When a rosiaite-type SrSb2O6(10-11) slab (14.0 Å film) is calculated with HSE06@PBE, the computed Eg^dir is 3.988 eV.

When the (11-20) surface of wurtzite InAs [P63mc] (4.3 Å film) is calculated with HSEsol, the computed Eg^dir is 2.432 eV. Measurements on InAs (wurtzite, P63mc) find a band gap of 0.48 eV (nanostructure, 10 K, polarized photocurrent spectroscopy).

We ran GLLB-SC on trigonal ordered Cd0.5Zn0.5S [P3m1] and found that its computed Eg^dir is 2.550 eV.

When a (11-20) film of InGaN2 (about 8 Å thick (on the ordered crystal's own axes)) is calculated with PBE0@PBE, the computed Eg^dir is 2.374 eV.

We ran DFT-LDA on orthorhombic Sb2Se3 [Pnma] and found that its computed Eg^dir is 0.745 eV. As measured, it has a smallest direct gap of 1.17 eV (orthorhombic, 298 K).

When a nanosheet of monoclinic ordered Hf0.8Zr0.2Se2 [C2/m] (1 layer) is calculated with PBE+D3(BJ), the computed Eg^dir is 0.482 eV.

We ran HSE06@PBE on the (001) surface of rock-salt MgS [Fm-3m] (12.9 Å film) and found that its computed Eg^dir is 4.269 eV.

We ran PBE0@PBE on monoclinic AgPS3 [C2/m] and found that its computed Eg^dir is 3.644 eV.

We ran DFT-LDA on hexagonal La2O3 [P-3m1] and found that its computed Eg^dir is 3.811 eV. When La2O3 (C-form, Ia-3) is measured, the optical gap is 5.6 eV (film, onset of strong absorption, UV absorption edge).

When a rhombohedral MgS2(11-20) slab [R-3m] (7.9 Å film) is calculated with DFT (PBEsol), the computed Eg^dir is 1.262 eV.

We ran HSE06@PBE on a nanosheet of monoclinic W2MoS3Se3 [Cm] (2 layers) and found that its computed Eg^dir is 2.125 eV.

We ran WC on a trigonal GaAl2P3(11-20) slab [P3m1] (7.7 Å film) and found that its computed Eg^dir is 1.459 eV.